Computed values

* GeC₇ (P4̄3m): PBEsol (remark: doubtful: it includes the strain energy of another functional's geometry) heat of formation 0.72 eV/atom
* α-tellurium dioxide (001), 11.2 Å thick film: PBEsol surface formation energy 0.22 J/m2
* Nb₄CN₄ (I4/m): PBEsol electronic DOS in a window of about ±0.4 eV centered on the Fermi energy 0.251 states/eV per atom, mixing enthalpy with respect to I4/m Nb₄N₅ and I4/m Nb₄C₅ 7.624 meV atom⁻¹
* HfTiGe2Si2 (C2), (100) surface, 6.5 Å film: PBEsol electronic DOS in a window of about ±0.2 eV centered on the Fermi energy 0.584 states/eV per atom
* TiHfSe₄ (P3̄m1), Bi dopant on a Hf site, substituted fraction x = 1/4: rev-vdW-DF2 unit-cell parameter a 3.700 Å, average distance from the dopant site to its 6 nearest neighbors 2.825 Å
* PtCu, (112̄0)-oriented film, ~10 Å slab cut parallel to {110} of the cubic parent structure, with Co occupying the outermost Cu sites: PBE net spin moment 0.38 μB per atom
* CsHg₂ (Fd3̄m), neutral Cs monovacancy, in the mercury-rich limit, using a cell of 24 atoms: MACE-MPA-0 (machine-learned potential) ΔE_f -0.64 eV
* TaWSe₂Te₂ (P3m1): LDA (remark: doubtful: the average over energy may be far from the value at the Fermi level itself, and can even change the other way) electronic DOS in a window of about ±0.4 eV centered on the Fermi energy 0.420 states/eV per atom
* Li₂GeO₃ (lithium metagermanate) (Cmc2₁): MACE-MPA-0+D3(BJ) (machine-learned potential) average volume per atom 10.7 Å3/atom [experiment: volume 10.66 Å³/atom (diffraction)]
* CdCr₂Se₄ (cadmium chromium selenide) (I4₁/amd), As dopant on a Se site, substituted fraction x = 1/16: PBEsol net spin magnetisation per cell 22.99 Bohr magnetons, largest local spin magnetic moment μ_spin 2.935 Bohr magnetons
* WMoTe₄ (P3̄m1), Bi dopant on a Te site (site 3 of 4), substituted fraction x = 1/24: rVV10 energy of substitution 1.33 eV
* HfTiGeSi₃ (100) (C2), 8.6 Å thick film: optB88-vdW calculated electronic band gap 0.00 eV
* NbTaC₂ (P4/mmm): MACE-MPA-0 (machine-learned potential) average volume per atom 11.3 Å3/atom
* AlN, (10-10) film, about 8 Å thick: HSE06@PBE electron affinity χ 2.73 eV
* Ga2AlAs3 (Cm), under -1.6% of biaxial strain in the (10-10) plane ({211} on the underlying cubic axes): PBE unit-cell parameter a 7.122 Å, b lattice parameter 4.006 Å, lattice constant c 9.808 Å
* L12 Pt3Zn (Pm-3m), (111) surface, 4.5 Å film: PW91 calculated electronic band gap 0.00 eV